Crystal & Space group & Case & expt. & Functional & Remark & Result \\
\hline
Lu$_{2}$SbO$_{2}$ & I4/mmm, #139 & - & - & WC & - & density of states within about 0.2 eV of the Fermi energy 0.124 states/eV per atom \\
Cu$_{4}$P$_{6}$N$_{12}$O & I$\bar{4}$3m, #217 & - & - & DFT (PBEsol) & - & mean atomic volume 11.0 Å3/atom \\
MgAg2SnSe4 & I-42m & -1.5% biaxial strain in the (110) plane & - & AM05 & doubtful: the gap is so narrow that the bands may be crossed or inverted & calculated minimum direct energy gap 0.096 eV \\
InGa$_{6}$P$_{7}$ & R3, #146 & - & - & DFT (PBEsol) & - & mean atomic volume 20.8 Å3/atom \\
La$_{10}$Ag$_{8}$ZnPt & I4/mmm, #139 & - & - & DFT (PBEsol) & - & ΔE$_{f}$ -0.31 eV per atom \\
Fe$_{3}$SnCd$_{2}$ & P4/mmm, #123 & in the unit cell of Fe$_{3}$GaCd$_{2}$ & - & hybrid DFT (HSE06) & - & net magnetic moment μ 1.37 μ_B/atom \\
C$_{9}$H$_{3}$BCl$_{4}$F$_{2}$N$_{2}$ & P$\bar{1}$, #2 & external pressure of 1.5 GPa & - & HISS & - & calculated electronic band gap 2.23 eV \\
In$_{4}$CdS$_{3}$ & P2/c, #13 & - & - & PET-OMAD-S (machine-learned potential) & - & wavenumber of the lowest-lying optical phonon at the Brillouin zone centre (negative if imaginary) 33.92 1/cm \\
Ta$_{2}$SnSi$_{3}$C$_{6}$ & P1, #1 & - & - & DFT (PBEsol) & - & mean atomic volume 12.6 Å3/atom \\
Ca2Au2Ag3 & C2/m & - & - & BEEF-vdW & - & ΔE$_{f}$ -0.46 eV per atom \\
Mn$_{5}$Co$_{3}$B$_{8}$ & Cm, #8 & - & - & DFT (PBEsol) & - & spin polarization near E$_{F}$ -17.38 %; highest spin moment of any atom 1.802 Bohr magnetons \\
MoRh4Cu & I422 & - & - & DFT (r2SCAN) & - & density ρ 10.99 g/cm3; mean nearest-neighbour distance 2.497 Å; lattice constant a 5.873 Å; lattice parameter c 5.004 Å; Rh-site bond length averaged over the 5 nearest neighbours 2.549 Å \\
C15H7Cl2N4O2 & P21/c & at 2 GPa & C15H7Cl2N4O2 (P21/c) at ambient pressure: volume = 11.85 Å³/atom (293 K, diffraction) & r2SCAN+D3(BJ) & - & mean atomic volume 10.4 Å3/atom \\
CrS2 & Fd-3m & - & - & DFT-LDA & - & density of states within about 0.4 eV of the Fermi energy 0.760 states/eV per atom; spin polarization near E$_{F}$ 73.58 %; highest spin moment of any atom 2.066 Bohr magnetons \\
Eu$_{2}$MgZnAl$_{6}$ & C222, #21 & +3% equibiaxial strain in (100), other strain components zero & - & hybrid DFT (HSE06) & doubtful & density of states within about 0.2 eV of the Fermi energy 0.212 states/eV per atom \\
CsMgIrCl$_{6}$ & P312, #149 & - & - & PET-MAD-S 1.6 (machine-learned potential) & - & G$_{VRH}$ 9.39 GPa; Young's modulus E in the Hill approximation 24.36 GPa; elastic stiffness constant C$_{11}$ 39.37 GPa; elastic stiffness constant C$_{12}$ 14.88 GPa; elastic stiffness constant C$_{13}$ 12.23 GPa; elastic stiffness constant C$_{33}$ 26.91 GPa \\
Ce$_{2}$NOCl & P3m1, #156 & - & - & DFT (PBEsol) & - & incompressibility 74 GPa \\
In$_{2}$Al$_{5}$Sb$_{6}$As & R3m, #160 & (0001)-plane biaxial strain: -3% & - & DFT (r2SCAN) & - & mean atomic volume 28.8 Å3/atom \\
LaCuAl & P$\bar{6}$m2, #187 & - & - & SevenNet-0 (machine-learned potential) & - & G$_{VRH}$ 12.33 GPa; Young's modulus E in the Hill approximation 34.39 GPa; elastic stiffness constant C$_{11}$ 90.31 GPa; elastic stiffness constant C$_{12}$ 65.12 GPa; elastic stiffness constant C$_{13}$ 50.67 GPa; elastic stiffness constant C$_{33}$ 46.82 GPa \\
Sc$_{5}$CuSe$_{6}$S$_{2}$ & R3m, #160 & (0001)-plane biaxial strain: +0.5% & - & DFT-LDA & - & calculated electronic band gap 0.94 eV \\
Pb$_{3}$CdS$_{2}$Se$_{2}$ & R$\bar{3}$m, #166 & - & - & r2SCAN-L & doubtful: it includes the strain energy of another functional's geometry & ΔE$_{f}$ -0.67 eV per atom \\
Ti3C2As & P63/mmc & -3% biaxial strain in the (10-10) plane & - & r2SCAN+D3(BJ) & - & mean atomic volume 11.6 Å3/atom \\
CoPtNiSi3 & Pmm2 & +1% biaxial strain in the (100) plane, other dimensions held & - & DFT (r2SCAN) & - & density of states within about 0.2 eV of the Fermi energy 0.527 states/eV per atom; elastic strain energy 3.029 meV atom⁻¹; average in-plane normal stress (+ tensile, − compressive) 3.667 GPa \\
TiV$_{2}$NbO$_{8}$ & C222, #21 & - & - & DFT (r2SCAN) & - & mean atomic volume 11.7 Å3/atom \\